Crystal; Space group; Case; measured; Theory; Remark; Result
TiMoCo; Ima2; -1.2% biaxial strain in the (100) plane; -; GGA-PBEsol; -; "density of states within about 0.2 eV of the Fermi level 1.008 states/eV per atom; energy relative to the unstrained cell 4.761 meV/atom; mean in-plane stress, positive in tension -4.735 GPa"
3C-AlN; -; +2% biaxial strain in the (111) plane, other dimensions held; AlN (F-43m): highest zone-centre phonon = 646 cm⁻¹ (film, infrared spectroscopic ellipsometry); GGA-PBE; without LO-TO splitting; highest zone-center phonon frequency 612 cm⁻¹
hexagonal TaWAl6; P-6m2; -; -; PET-MAD-S 1.6 (machine-learned potential); -; volume 15.3 Å³ per atom
MnNBr; P-6m2; -; -; r²SCANh; not the ground state; net magnetic moment 1.33 μB per atom
hcp Tc; P63/mmc; -; -; r²SCAN; -; "density of states within about 0.2 eV of the Fermi level 0.937 states/eV per atom; Drude plasma energy (mean over directions) 8.327 eV; Drude plasma energy (in the basal plane) 7.721 eV; Drude plasma energy (along c) 9.423 eV; resistivity times mean free path, ρλ (mean over directions) 4.887 10⁻¹⁶ Ω m²; resistivity times mean free path, ρλ (in the basal plane) 5.629 10⁻¹⁶ Ω m²"
orthorhombic MgZnO2; Pmc21; +1% uniaxial strain along [100]; -; rigid-ion Morse (force field); -; lowest optical phonon at the zone centre (negative if imaginary) 99.12 cm⁻¹
hexagonal HfN; P63/mmc; +2.4% uniaxial strain along [0001]; -; GGA-PBEsol; without LO-TO splitting; highest zone-center phonon frequency 628 cm⁻¹
monoclinic Hf2V2Si3Ge; Pm; on the lattice of Hf2Ti2Si3Ge; -; GGA-PBE; -; density of states within about 0.2 eV of the Fermi level 0.719 states/eV per atom
monoclinic WMo2; C2/m; +3.6% shear strain between [010] and [001]; -; PET-MAD-S 1.6 (machine-learned potential); -; "energy relative to the unstrained cell 6.758 meV/atom; shear stress 3.802 GPa"
alarsite (AlAsO4); -; on the lattice of AlPO4; -; PBE+D3(BJ); -; mean electron effective mass 0.51 electron masses
rhombohedral KNbO3; -; +1% uniaxial strain along [11-20], other dimensions held; -; HSE06@PBE; -; calculated smallest direct gap 5.288 eV
monoclinic Ni2NbAsO7; Cm; -; -; PBE+U; -; largest spin moment on one atom 1.800 μB